DFT results

When Ti<sub>2</sub>TaSb (P4/mmm, No. 123) is calculated with HSE06, the calculated bandgap is 0.00 eV. When PbGe<sub>4</sub>SSe<sub>4</sub> (R3m, No. 160) is calculated with HSE06, the volume per atom is 24.0 A^3/atom. We ran r2SCAN on WIr<sub>5</sub>Al<sub>4</sub> (P4/mmm, No. 123) and found that its formation energy from the elements is -0.87 eV per atom. When ordered Pb<sub>2</sub>CdSe<sub>0.5</sub>S<sub>1.5</sub>Te (Cm, No. 8) is calculated with r2SCAN, the formation energy from the elements is -0.59 eV per atom. When 3R-CuAlO<sub>2</sub> (+3% biaxial strain in the (10-10) plane) is calculated with r2SCAN+rVV10, the ΔE vs. the undeformed cell is 26.05 meV/atom and the average in-plane stress (σ<sub>xx</sub> + σ<sub>yy</sub>)/2 (tensile > 0) is 13.36 GPa. When SrSn<sub>2</sub> (P-3m1, No. 164) is calculated with HSE06 (remark: without LO-TO splitting), the highest optical phonon frequency at Γ is 165 1/cm. When Ag<sub>3</sub>AsO<sub>4</sub> (P-43n, No. 218) (+2% biaxial strain in the (001) plane) is calculated with PBEsol (remark: without LO-TO splitting), the highest optical phonon frequency at Γ is 727 1/cm. When In<sub>2</sub>Al<sub>4</sub>P<sub>3</sub>As<sub>3</sub> (P3m1, No. 156) (+1% biaxial strain in the (0001) plane) is calculated with HSE06, the volume per atom is 23.7 A^3/atom. We ran r2SCAN+D3(BJ) on Hf6TeSe3 (Amm2) (+1.5% biaxial strain in the (001) plane) and found that its volume per atom is 22.5 A^3/atom. When MgZn3O4 (I4/mmm) is calculated with MACE-MPA-0 (machine-learned potential), the volume per atom is 10.1 A^3/atom. When MgSc2SiO6 (R-3) is calculated with RS-DDH, the calculated smallest valence-to-conduction band gap at the same k-point is 7.415 eV. We ran PET-OMat-S (machine-learned potential) on YCu<sub>4</sub>Zn<sub>2</sub> (I4/mmm, No. 139) and found that its single-crystal elastic constant C44 is 26.14 GPa, its Poisson's ratio (Hill) is 0.341, its longitudinal acoustic velocity (polycrystalline average) is 4.442 km/s, its polycrystalline transverse sound velocity is 2.180 km/s and its θ<sub>D</sub>^el is 296.6 K. We ran OFR2 on SrCa2Te3 (P-3m1) and found that its calculated smallest valence-to-conduction band gap at the same k-point is 2.696 eV. We ran HSE12 on MoSi2-type Cr<sub>2</sub>Al (+1% uniaxial strain along [100]) and found that its minimum optical phonon frequency ω<sub>min</sub> at the Γ point (imaginary modes negative) is 269.6 1/cm. When Cs<sub>2</sub>LaAgI<sub>6</sub> (P-3m1, No. 164) is calculated with vdW-DF3-opt1, the conduction-band effective mass is 0.57 mₑ. We ran r2SCAN-L on BaAgAl<sub>6</sub> (P4/mmm, No. 123) and found that its formation energy from the elements is -0.20 eV per atom. When SrAg<sub>2</sub>GaGe (Imm2, No. 44) (on the lattice of SrZn2GaGe) is calculated with HISS, the density of states N(E) averaged over approximately E<sub>F</sub> ± 0.2 eV is 0.304 states/eV per atom. When CdSiO3 (R-3) is calculated with PBEsol, the volume per atom is 10.3 A^3/atom. Experiment gives CdSiO3 (P21/c) a volume of 12.62 Å³/atom (293 K, diffraction). When Rb<sub>2</sub>CdF<sub>4</sub> (I4/mmm, No. 139) is calculated with WC, the volume per atom is 19.2 A^3/atom. We ran r2SCAN on W<sub>3</sub>NbC<sub>2</sub>Si<sub>2</sub> (P3m1, No. 156) and found that its density of states N(E) averaged over approximately E<sub>F</sub> ± 0.2 eV is 0.400 states/eV per atom. We ran MVS on ordered AlSi<sub>0.25</sub>Ge<sub>0.75</sub>P (Cm, No. 8) (+2% biaxial strain in the (001) plane) and found that its calculated bandgap is 0.94 eV. When Pd<sub>3</sub>Mg<sub>2</sub>In (P-3m1, No. 164) is calculated with OFR2, the calculated bandgap is 0.00 eV. We ran revTPSS on BaPtF<sub>6</sub> (R-3m, No. 166) (remark: doubtful) and found that its directional harmonic mean hole mass ⟨1/m<sub>h</sub>*⟩⁻¹ is 6.317 mₑ. We ran r2SCAN+SOC on W<sub>2</sub>Si (I4/mcm, No. 140) and found that its density of states N(E) averaged over approximately E<sub>F</sub> ± 0.2 eV is 0.581 states/eV per atom. When LaLuCu<sub>2</sub>O<sub>2</sub>Se<sub>2</sub> (P4mm, No. 99) (-1.6% uniaxial strain along [100]) is calculated with r2SCAN, the c is 8.840 Å, the density ρ is 7.771 g/cm³, the average nearest-neighbor distance ⟨d<sub>NN</sub>⟩ is 2.363 Å, the shortest Se–neighbor distance in the first coordination shell is 2.481 Å, the d<sub>max</sub> from Se to its first coordination shell is 2.514 Å and the average transverse strain is 0.483 %. When RbLiI2 (Cmcm) is calculated with B3PW91, the calculated smallest valence-to-conduction band gap at the same k-point is 5.177 eV. We ran MACE-MPA-0 (machine-learned potential) on SrCuGa<sub>3</sub> (I4mm, No. 107) and found that its minimum optical phonon frequency ω<sub>min</sub> at the Γ point (imaginary modes negative) is 78.30 1/cm. When LuTaN<sub>2</sub>O (Pmc2<sub>1</sub>, No. 26) is calculated with HSE06 (remark: doubtful: it includes the strain energy of another functional's geometry), the formation energy from the elements is -1.98 eV per atom. When NiC<sub>2</sub>N<sub>2</sub>SeS (Cm, No. 8) (+1.5% uniaxial strain along [010]) is calculated with LDA, the max. atomic spin moment m<sub>s</sub> is 1.234 μB. When Sr<sub>2</sub>AgAuO<sub>4</sub> (C2/m, No. 12) is calculated with HSE06, the calculated bandgap is 2.78 eV. We ran rVV10 on Zr<sub>3</sub>SeTe<sub>5</sub> (P3m1, No. 156) (-0.8% biaxial strain in the (0001) plane) and found that its density of states N(E) averaged over approximately E<sub>F</sub> ± 0.2 eV is 0.305 states/eV per atom, its ΔE vs. the undeformed cell is 1.158 meV/atom and its average in-plane stress (σ<sub>xx</sub> + σ<sub>yy</sub>)/2 (tensile > 0) is -0.616 GPa. We ran r2SCAN on ordered Mg<sub>0.6</sub>Zn<sub>0.2</sub>Cd<sub>0.2</sub> (Imm2, No. 44) and found that its cell parameter a is 4.613 Å, its b is 7.948 Å, its c is 5.669 Å, its density ρ is 4.006 g/cm³, its average nearest-neighbor distance ⟨d<sub>NN</sub>⟩ is 2.736 Å and its shortest Mg–neighbor distance in the first coordination shell is 2.704 Å.